Simulation summary

La3Ag2NiGa3 (space group P-62m, #189)
functional: HSE
E_f: -0.50 eV/atom

Hf3TiVN5 (space group R3m, #160), neutral vanadium-on-titanium antisite defect, supercell of 40 atoms
functional: HSE
remark: doubtful: the cells may be in different spin or electronic states, so their differences needn't come from the stated change
net spin magnetization integrated over the cell: 8.191 Bohr magnetons
maximum site-projected spin moment: 1.852 Bohr magnetons

PtCu5 (space group Cm, #8)
functional: GGA-PBEsol
density of states within about 0.4 eV of the Fermi energy: 0.393 states/eV per atom

CaRu4Sn6 (space group I-42m, #121), (001) facet, thickness t = 9.8 Å
functional: LDA
work function Φ: 4.64 eV

SnZrGe2O7 (space group C2, #5), neutral oxygen vacancy (site 2 of 4), supercell of 33 atoms
functional: ωB97X
computed max. energy gap near E_F: 7.979 eV
computed energy of the lowest unoccupied state relative to the highest occupied state: 7.979 eV

Cd5Hg2Se7 (space group P1, #1), neutral mercury-on-selenium antisite defect (site 5 of 7), 28-atom cell, chemical potentials of the pure elements
functional: AM05
remark: doubtful: it includes the strain energy of another functional's geometry
E_f: 3.18 eV

Ag2Cu5Al5 (space group P3m1, #156), neutral silver vacancy (next to 9 Ag and 3 Al), 48-atom cell, chemical potentials of the pure elements
functional: r²SCAN+rVV10+SOC
remark: doubtful: it includes the strain energy of another functional's geometry
E_f: 0.43 eV

ZrTe3, neutral zirconium vacancy in a sheet, supercell of 32 atoms
functional: HSE
remark: doubtful
work function Φ: 5.13 eV

YPd5Al2 (space group Fmmm, #69), tin substitutional on aluminum, site fraction 1/8
functional: HSE
substitution energy E_sub: 1.35 eV

Ti2NbTa2C5 (space group R-3m, #166), neutral tantalum vacancy, supercell of 40 atoms
functional: r²SCAN
mean radial displacement of the defect's first coordination shell (positive outward): 0.059 angstrom
largest host-atom relaxation distance: 0.075 angstrom

BaLaBi (space group I4/mmm), (100) surface, 4.9 Å film
functional: r²SCAN+D4+SOC
work function Φ: 2.55 eV

fluorite-type RaF2, (110) facet, thickness t = 11.2 Å
functional: r²SCAN
surface energy: 0.45 J/m2

USbSe (space group P4/nmm, #129)
functional: GGA-PBEsol
lattice parameter a: 4.098 angstrom
c-axis lattice parameter: 8.439 angstrom
mass per unit volume: 10.28 g/cm³
average distance from each atom to its closest neighbor: 2.883 angstrom
shortest interatomic distance: 2.875 angstrom
expt.: a = 4.173, c = 8.681 Å (diffraction)

Fe2TlSe2 (space group I4/mmm), Zn substituting for Fe, 1 in 10
functional: HSE
net spin magnetization integrated over the cell: 31 Bohr magnetons
maximum site-projected spin moment: 3.394 Bohr magnetons

La3GaO (space group P4/mmm), (110) surface, 5.3 Å film
functional: GGA-PBEsol
surface energy: 0.78 J/m2

TiFeAl2 (space group F-43m, #216)
functional: GGA-PBEsol
cell volume per atom: 13.3 Å³/atom

RbInBiH (space group R3m, #160), tellurium substitutional on bismuth, site fraction 1/8
functional: HSE
remark: doubtful
net spin magnetization integrated over the cell: 0.000 Bohr magnetons
maximum site-projected spin moment: 0.000 Bohr magnetons

Hf8C2N3 (space group C2/m, #12), neutral hafnium vacancy (next to 2 C and 2 N), supercell of 26 atoms
functional: r²SCAN+SOC
density of states within about 0.4 eV of the Fermi energy: 0.437 states/eV per atom

PbCd5S3Se3 (space group Cm), neutral Cd vacancy (site 3 of 5), 36-atom cell
functional: r²SCAN0
remark: doubtful
computed max. energy gap near E_F: 1.435 eV
computed energy of the lowest unoccupied state relative to the highest occupied state: 1.435 eV

YAuBi2 (space group P4/nmm, #129), (101) facet, thickness t = 8.3 Å
functional: HSE
work function Φ: 4.20 eV

RhPt2Zn, (100)-oriented film, thickness ≈ 8 Å, indexed as {110} in the underlying tetragonal cell, Ir substituted for the outermost Pt
functional: LDA
density of states within about 0.2 eV of the Fermi energy: 1.212 states/eV per atom

Rb3Lu2ScPo6 (space group C2/m, #12)
functional: GGA-PBEsol
remark: doubtful: it relaxed to a cell whose proportions differ from the given one's by over 8%
bulk elastic modulus: 28 GPa

CaIrNiP2 (space group I-4m2, #119)
functional: r²SCAN+rVV10
cell volume per atom: 14.9 Å³/atom

AgAlSe2 (space group P42/m, #84), silicon substitutional on aluminum, site fraction 1/8
functional: LDA
net spin magnetization integrated over the cell: 1 Bohr magnetons
maximum site-projected spin moment: 0.266 Bohr magnetons

Ca2IrSi (space group R3m, #160), neutral iridium vacancy, supercell of 28 atoms
functional: GGA-PBEsol
density of states within about 0.4 eV of the Fermi energy: 0.742 states/eV per atom

monoclinic MgWO4
functional: DD-r²SCANH
computed max. energy gap near E_F: 5.973 eV
computed energy of the lowest unoccupied state relative to the highest occupied state: 5.973 eV
expt.: optical gap 4.17 eV (at an unstated temperature, by ultraviolet–visible spectroscopy, on a sample made by solid-state reaction)

FeAg6Cu2 (space group Fmmm, #69)
functional: EAM (force field)
Debye characteristic temperature from elastic data: 265.3 K

Mn2Ga2Se5 (space group P-3m1), sheet, 1 layer
functional: HSE
remark: not the ground state; doubtful
CBM depth below vacuum: 3.89 eV

La3AuAg3 (space group Imm2, #44)
functional: HSE
remark: doubtful: it includes the strain energy of another functional's geometry
E_f: -0.40 eV/atom

Au3CuGa2 (space group Pmmn), (001) surface, 10.8 Å film
functional: GGA-PBEsol
surface energy: 1.06 J/m2

Cu3Au-type Pt3In, molybdenum substitutional on indium, site fraction 1/8
functional: HSE
substitution energy E_sub: 0.23 eV

HfNi4Au (space group F-43m, #216), neutral gold-on-nickel antisite defect, 24-atom cell, chemical potentials of the pure elements
functional: MACE-MPA-0 (machine-learned potential)
E_f: 0.65 eV